{"compound": "Al₂GaInS₆", "space_group": "Pm", "method": "GW (G0W0 from PBE)", "calculated bandgap [eV]": 2.76}
{"compound": "La₂O₆S", "space_group": "C2/c", "system": "(001) face, 12.1 Å thick", "method": "DFT (PBE)", "electron affinity (EA) [eV]": 1.09}
{"compound": "Se₂Sn", "space_group": "Fd-3m", "method": "DFT-LDA", "remark": "doubtful: it includes the strain energy of another functional's geometry", "enthalpy of formation [eV atom⁻¹]": -0.28, "experiment": "Se2Sn (P-3m1): formation enthalpy = -124.7 kJ/mol (298 K)"}
{"compound": "Al₆CoIr₅", "space_group": "Cmmm", "system": "(010) face, 12.7 Å thick", "method": "DFT (PBE)", "nearest-neighbor distance averaged over all atoms [angstrom]": 2.528, "slab thickness d between the centres of the outermost atoms [angstrom]": 10.78, "shortest interatomic distance [angstrom]": 2.472}
{"compound": "α-AlLiO₂", "system": "neutral vacant Al site, 64-atom supercell", "method": "DFT (PBEsol)", "average displacement of first-nearest-neighbor atoms away from the defect site [angstrom]": 0.124, "largest atomic shift in the host crystal [angstrom]": 0.125}
{"compound": "Mg₃O₄Zn", "space_group": "Cmmm", "system": "neutral vacant Zn site, 32-atom supercell", "method": "DFT (PBEsol)", "total spin magnetic moment of the cell [μ_B]": 2, "maximum site-projected spin moment [μ_B]": 0.201}
{"compound": "rock-salt FRb", "system": "(001) face, 8.6 Å thick", "method": "SevenNet-l3i5 (machine-learned potential)", "surface formation energy [J/m^2]": 0.17}
{"compound": "3R-MoS2", "space_group": "R3m", "system": "sheet, 2 layers", "method": "HSE06 hybrid DFT", "remark": "doubtful: the step to a band edge, which was taken from another method's bands, may not hold here", "calculated bandgap [eV]": 1.80}
{"compound": "AlIn₃P₃Sb", "space_group": "R3m", "system": "neutral P-on-Al antisite, pure-element reservoirs, 32-atom supercell", "method": "MACE-MPA-0+D3(BJ) (machine-learned potential)", "E_f [eV]": 2.33}
{"compound": "Heusler MnNi2Sb", "space_group": "Fm-3m", "method": "PET-OMat-S (machine-learned potential)", "mean atomic volume [Å3/atom]": 13.8, "experiment": "volume = 13.50 Å³/atom (diffraction)"}
{"compound": "Na₂NbO₆Ta", "space_group": "Fm-3m", "method": "DFT (PBE)", "calculated bandgap [eV]": 1.92}
{"compound": "AlAs₂Ga₂Sb", "space_group": "I-4m2", "system": "(100) face, 6.3 Å thick", "method": "DFT (PBE)", "nearest-neighbor distance averaged over all atoms [angstrom]": 2.525, "slab thickness d between the centres of the outermost atoms [angstrom]": 4.907, "shortest interatomic distance [angstrom]": 2.477}
{"compound": "As₃Ca₄Cd₄Cl₄P", "space_group": "P-6m2", "method": "DFT (PBE)", "ΔH_mix relative to CdCaAsCl (P-6m2) and CdCaPCl (P-6m2) [meV atom⁻¹]": -0.003}
{"compound": "O₈Si₃Sn", "space_group": "Cmmm", "system": "N atom occupying an O lattice site (next to 2 Si and 1 Sn), dopant: N, 3.12%", "method": "DFT-LDA", "calculated max. energy gap near E_F [eV]": 3.144, "calculated electronic gap between occupied and empty levels [eV]": 0.414}
{"compound": "cubic Cs3AlF6", "space_group": "Fm-3m", "method": "r2SCAN meta-GGA", "calculated bandgap [eV]": 7.39}
{"compound": "CuAlSnO4", "space_group": "Imma", "method": "r2SCAN meta-GGA", "maximum site-projected spin moment [μ_B]": 0.109}
{"compound": "Al₄Li₉", "space_group": "P-1", "system": "Hg atom occupying an Al lattice site (site 1 of 2), 1/8 substitution", "method": "DFT (PBEsol)", "a-axis length [angstrom]": 4.463, "b-axis length [angstrom]": 5.331, "c-axis length [angstrom]": 9.538, "mean distance between the dopant and its 14 nearest neighbours [angstrom]": 2.935, "ΔV/V (per-atom volumes) [%]": 0.330}
{"compound": "NbSi₄W", "space_group": "Cmmm", "system": "(010) face, 8.0 Å thick", "method": "DFT (PBE)", "surface formation energy [J/m^2]": 2.07}
{"compound": "C₆NbTa₅", "space_group": "C2/m", "method": "PET-OMAD-S (machine-learned potential)", "enthalpy of formation [eV atom⁻¹]": -0.68}
{"compound": "Ni2AuIn2", "space_group": "P3m1", "system": "(11-20) surface, 4.3 Å film", "method": "DFT (PBE)", "work function Φ [eV]": 4.17}
{"compound": "GeN₈Si₅", "space_group": "I-4", "method": "DFT (PBEsol)", "remark": "doubtful", "direction-averaged hole mass m_h (harmonic mean) [m0]": 1.370}
{"compound": "Ga₈S₃Se₅", "space_group": "P3m1", "system": "neutral vacant S site (site 1 of 3), 48-atom supercell", "method": "r2SCAN+D3(BJ)-ATM", "calculated max. energy gap near E_F [eV]": 0.680, "calculated electronic gap between occupied and empty levels [eV]": 0.680}
{"compound": "O₄TiZr", "space_group": "Pnc2", "system": "neutral Zr-on-Ti antisite, pure-element reservoirs, 24-atom supercell", "method": "DFT (PBEsol)", "remark": "doubtful", "E_f [eV]": -0.91}
{"compound": "HgMg₃S₃Se", "space_group": "P3m1", "system": "(11-20) face, 4.1 Å thick", "method": "DFT (PBE)", "surface formation energy [J/m^2]": 0.22}
{"compound": "α-quartz GeO₂", "system": "(0001) face, 5.7 Å thick", "method": "DFT (PBE)", "calculated E_g^dir [eV]": 1.977, "experiment": "bulk GeO2 (hexagonal, quartz type, P3121): band gap = 6.6 eV"}
{"compound": "CeCo₂Si₂", "space_group": "I4/mmm", "system": "Ba atom occupying a Ce lattice site, 1/5 substitution", "method": "DFT (PBEsol)", "a-axis length [angstrom]": 3.901, "c-axis length [angstrom]": 9.915, "mean distance between the dopant and its 16 nearest neighbours [angstrom]": 3.131, "ΔV/V (per-atom volumes) [%]": 2.962}
{"compound": "ZnSnTe2", "space_group": "P4/mmm", "method": "DFT (PBEsol)", "Θ_D (elastic) [K]": 198.0}
{"compound": "NW", "space_group": "P6₃mc", "system": "(10-10) face, 10.1 Å thick", "method": "DFT (PBEsol)", "work function Φ [eV]": 4.95, "experiment": "NW (phase not stated): work function = 5 eV"}
{"compound": "Hf₂SSe₄Sn₂Te₃", "space_group": "P1", "method": "DFT (PBE)", "average electron effective mass [m0]": 0.70}
{"compound": "OPaS", "space_group": "F-43m", "system": "(110) face, 4.2 Å thick", "method": "MACE-MPA-0 (machine-learned potential)", "surface formation energy [J/m^2]": -0.26}
{"compound": "AlGa₄InN₆", "space_group": "Cm", "method": "HSE06@PBE", "calculated bandgap [eV]": 2.63}
{"compound": "Al₂Ga₃InN₆", "space_group": "Cm", "system": "neutral vacant Ga site (site 1 of 3), 36-atom supercell", "method": "DFT-LDA", "remark": "doubtful: the moment doesn't fit the electron count, so bands are partly filled on this k-mesh", "total spin magnetic moment of the cell [μ_B]": 1.44, "maximum site-projected spin moment [μ_B]": 0.361}